First-principles data

r2SCAN meta-GGA gives hexagonal YN [P63/mmc] (started as NiAs type) (remark: doubtful: it includes the strain energy of another functional's geometry) an energy relative to the rock-salt phase of 360.2 meV atom⁻¹.

MACE-MPA-0 (machine-learned potential) gives MgCd7O8 [Pm] a formation energy from the elements of -1.33 eV/atom.

DFT (PBE) predicts that rock-salt ScN has an average DOS within approximately ±0.2 eV of the Fermi level of 0.020 states/eV per atom, a Voigt–Reuss–Hill shear modulus of 158.9 GPa, a Hill Young's modulus E_H of 377.9 GPa, a single-crystal elastic constant C11 of 398.1 GPa, a single-crystal elastic constant C12 of 104.8 GPa and a single-crystal elastic constant C44 of 167.7 GPa.

PBE+U predicts that monoclinic Zn2Fe2Ta2O9 [C2] has an average volume per atom of 11.6 A^3/atom.

DFT-LDA gives In3GaO6 [R3] (remark: doubtful: it includes the strain energy of another functional's geometry) a formation energy from the elements of -1.87 eV/atom.

GFN1-xTB (tight binding) predicts that trigonal W2Ti2S3Se5 [P3m1] has an average volume per atom of 18.0 A^3/atom.

DFT (PBEsol) predicts that tetragonal TiTaRu2 [P4/mmm] (-1% uniaxial strain along [001]) has an average volume per atom of 14.8 A^3/atom.

DFT (PBEsol) gives tetragonal NaZnP [P4/nmm] (-1.5% uniaxial strain along [001]) a mean transverse strain ε_trans of 0.289 %.

DFT (PBE) predicts that hexagonal AgInPCl [P-6m2] (at 4 GPa) has an average DOS within approximately ±0.2 eV of the Fermi level of 0.486 states/eV per atom and a mean carrier speed at the Fermi energy of 5.432 10⁵ m/s.

DFT (PBE) gives monoclinic ZrTi3Si4 [Pm] (+1.2% biaxial strain in the (100) plane) a lattice parameter a of 5.068 Å, a lattice constant b of 3.732 Å, a unit-cell parameter c of 6.754 Å, a crystal density of 4.514 g/cm³, a ⟨d_NN⟩ of 2.532 Å and a shortest Si nearest-neighbour distance of 2.431 Å.

HSE06 hybrid DFT predicts that tetragonal Hf3TiO8 [P-4m2] (on the lattice of Hf3ZrO8) has a calculated band-gap energy of 3.74 eV.

optB88-vdW gives rhombohedral ZrHf4Nb3N8 [R3m] (at 10 GPa) a calculated band-gap energy of 0.00 eV.

r2SCAN meta-GGA gives trigonal GePb4C [P3m1] an average volume per atom of 27.5 A^3/atom.

DFT (PBEsol) gives trigonal CdZn2S2Se [P3m1] (+2.4% biaxial strain in the (0001) plane, other dimensions held) a conduction-band effective mass of 0.10 m₀.

LDA+U gives rhombohedral Bi2FeAlO6 [R-3] (+2% biaxial strain in the (0001) plane, other dimensions held) a magnetic moment per atom of 0.50 μB/atom.

DFT (PBE) gives tetragonal ZrHfO4 [I-4m2] (on the lattice of ZrTiO4) a ⟨d_NN⟩ of 2.013 Å and an average distance from the Hf site to its 6 nearest neighbors of 2.035 Å.

DFT-LDA gives a sheet of Al3Se2S (remark: doubtful) a conduction-band effective mass of 0.47 m₀.

MACE-MPA-0+D3(BJ) (machine-learned potential) predicts that InAlO3 [R32] (remark: without LO-TO splitting) has a maximum zone-center phonon frequency (no LO-TO splitting) of 672 cm^-1.

Measurements on unstrained MoN (P63mc) find a band gap of 0 eV (a metal, no gap). TPSS predicts that hexagonal MoN [P63/mmc] (-1.6% biaxial strain in the (0001) plane) has a calculated band-gap energy of 0.00 eV.

SCAN predicts that hexagonal ZrSe2 [P63/mmc] (remark: doubtful: it includes the strain energy of another functional's geometry) has a formation energy from the elements of -1.38 eV/atom.

DFT (PBE) predicts that monoclinic Sc4InN5 [C2/m] has a conduction-band effective mass of 0.42 m₀.

DFT (PBEsol) predicts that rutile-type PdF2 [P42/mnm] has a softest optical mode frequency at q = 0 (negative if unstable) of -30.39 cm^-1.

DFT (PBE) predicts that rhombohedral TiBiFe2O6 [R3] (at 3 GPa) has a dilatation ΔV/V of -2.088 %.

GW (G0W0@PBE) predicts that half-Heusler TiCoSb [F-43m] (-2.4% biaxial strain in the (111) plane) has a calculated band-gap energy of 1.36 eV.

In the lab, AlN (P63mc) shows a volume of 10.43 Å³/atom (diffraction). DFT (PBEsol) gives 2H-AlN an average volume per atom of 10.5 A^3/atom.

DFT (PBE) predicts that rhombohedral In3GaP3As [R3m] (+2% biaxial strain in the (0001) plane) has an average volume per atom of 26.8 A^3/atom.

In the lab, Mg0.5Zn0.5O (alloy) shows a band gap of 4.5 eV (film, metastable solid solution). HSE06@PBE predicts that MgZnO2 [Pm] (+2% biaxial strain in the (010) plane) has a calculated band-gap energy of 3.27 eV.

DFT (PBEsol) gives CuPt-ordered In2AsSb [R3m] (remark: doubtful: it includes the strain energy of another functional's geometry) a formation energy from the elements of -0.10 eV/atom.

DFT-LDA gives monoclinic W2MoReTe8 [Pm] an average DOS within approximately ±0.4 eV of the Fermi level of 0.371 states/eV per atom.

DFT-LDA predicts that trigonal TaReS2Se2 [P3m1] (remark: doubtful: it includes the strain energy of another functional's geometry) has a formation energy from the elements of -0.68 eV/atom.

In the lab, CdZn3O4 (alloy, P63mc) shows a band gap of 2.46 eV (film, near-band-edge luminescence). optB88-vdW gives CdZn3O4 [R3m] a calculated band-gap energy of 0.25 eV.

DFT (PBEsol) predicts that monoclinic Tl2SrPbI6 [C2/m] (-4.5% biaxial strain in the (001) plane) (remark: doubtful) has a directionally averaged hole effective mass (harmonic mean) of 0.413 m₀.